Calculated properties

Q: What does HSE06 give for BaYSe₂F (P4/mmm, tetragonal)?
A: The theoretical smallest direct gap is 2.695 eV, the shear modulus (Hill average) is 33.23 GPa, the Young's modulus (Hill average) is 83.88 GPa, the elastic constant C11 is 123.4 GPa, the elastic constant C12 is 31.31 GPa and the elastic constant C13 is 16.75 GPa.

Q: What does r²SCAN+rVV10 give for antimony triiodide (SbI₃) (P-31m, trigonal)?
A: The elastic constant C33 is 19.03 GPa, the elastic constant C44 is 4.14 GPa and the Poisson's ratio (Hill average) is 0.266.

Q: What does LDA give for LiZrIrSn (F-43m)?
A: The bulk modulus is 161 GPa.

Q: What does LDA give for Cs₂CuNiCl₆ (P-3m1, trigonal) (lattice fixed to that of Rb₂CuNiCl₆)?
A: The magnetic moment is 0.10 μB per atom.

Q: What does PBEsol give for IrNi6AgAl8 (Cmmm)?
A: The formation energy is -0.63 eV per atom.

Task: estimate the r2SCAN result for Ta8AlP3 (P422).
Answer: volume 15.8 Å³ per atom

Task: estimate the LDA+SOC result for VPd₅Si (P4/mmm, tetragonal) (lattice fixed to that of TiPd₅Si).
Answer: density of states within about 0.2 eV of the Fermi level 0.802 states/eV per atom, largest spin moment on one atom 1.294 μB and largest orbital moment on one atom, in size 0.024 μB

Task: estimate the PET-MAD-S 1.6 (machine-learned potential) result for Sr₂Pd₄As₃Bi (P-4m2, tetragonal).
Answer: lowest optical phonon at the zone centre (negative if imaginary) 40.18 cm⁻¹

Q: What does PET-OMat-S (machine-learned potential) give for Zr₃Ti₂Si₃ (Cmcm, orthorhombic) ((100) in-plane biaxial strain of +0.5%)?
A: The volume is 18.1 Å³ per atom.

Task: estimate the MACE-MPA-0 (machine-learned potential) result for Ni2Co3Ge (P-3m1).
Answer: elastic constant C11 342.1 GPa, elastic constant C12 175.4 GPa, elastic constant C13 119.0 GPa, elastic constant C33 353.3 GPa and elastic constant C44 43.01 GPa

Q: What does optPBE-vdW give for Rh₃Ni₂ (R-3m, rhombohedral)?
A: The magnetic moment is 0.25 μB per atom.

Task: estimate the LDA result for silver indium selenide (AgInSe₂) (R-3m, rhombohedral).
Answer: elastic constant C13 64.89 GPa, elastic constant C33 109.3 GPa, elastic constant C44 28.63 GPa, Poisson's ratio (Hill average) 0.347, longitudinal speed of sound in a polycrystal 4.006 km/s and transverse speed of sound in a polycrystal 1.940 km/s
Experimentally, AgInSe2 (I-42d) has a longitudinal speed of sound of 3.3 km/s (by ultrasonic resonance interference, on a polycrystal). Experimentally, AgInSe2 (tetragonal chalcopyrite, I-42d) has a transverse speed of sound of 1.515 km/s (ceramic, ultrasonic resonance interference).